Simulation summary

compound  space group  system  experimental value  method  remark  volume [A^3/atom]
InGa5P3As3  Pm  +1% uniaxial strain along [001]  -  DFT (PBEsol)  -  22.3
monoclinic ordered Hf0.5Zr0.5O2  No. 12  C2/m-type order, 25% pairs of dissimilar atoms  -  r2SCAN meta-GGA  -  14.1
hexagonal Au5Sr  No. 191  ε_[0001] = +1.5%, uniaxial  unstrained Au5Sr (P6/mmm): volume 21.10 Å³/atom (diffraction)  PET-OMat-S (machine-learned potential)  -  21.9
cubic MoInCsS4  No. 216  -  -  PET-OMat-S (machine-learned potential)  -  58.3
orthorhombic NiPdFeMn  No. 25  -  -  PET-OMat-S (machine-learned potential)  -  13.1
tetragonal ordered Hf0.75Zr0.25Se2  No. 115  -  -  DFT (PBE)  -  24.0
tetragonal ordered Ga0.5Al0.5P  No. 115  -  -  PW91  -  21.1
rhombohedral SnGeSTe  No. 160  -  -  DFT (PBEsol)  -  25.1
rhombohedral In  No. 166  -  In (I4/mmm): volume 26.02 Å³/atom (diffraction)  PBE+rVV10L  doubtful: it relaxed to a cell whose proportions differ from the given one's by over 8%  26.9
TiFe  Pm-3m  +1.2% biaxial strain in the (001) plane  unstrained TiFe (Pm-3m): volume 13.18 Å³/atom (diffraction)  PET-OMat-S (machine-learned potential)  -  13.1
monoclinic ordered Ge0.25Si0.75O2  No. 10  biaxially strained by +1% in the (010) plane  -  CHGNet 0.3.0 (machine-learned potential)  -  8.6
BaAl2HfO6  P4/mmm  -  -  MACE-MPA-0+D3(BJ) (machine-learned potential)  -  10.6